Task: estimate the r²SCANh result for rhombohedral RbClO₃ (R3m, No. 160).
Answer: computed energy gap 6.66 eV

Q: What does r²SCAN, Reuss's bound at 300 K give for theta-CuAl2 (I4/mcm)?
A: The bulk elastic modulus is 107 GPa.
Experiment gives it a bulk modulus of 117 GPa (powder, equation of state fit).

Q: What does MS2 give for hexagonal Ce₃Al?
A: The spin moment per Ce atom is 0.86 μB.

Q: What does evGW0 give for B3 AlP (structure relaxed at the r²SCAN level)?
A: The computed energy gap is 2.82 eV.
Measurements on it find a band gap of 2.45 eV (300 K, indirect).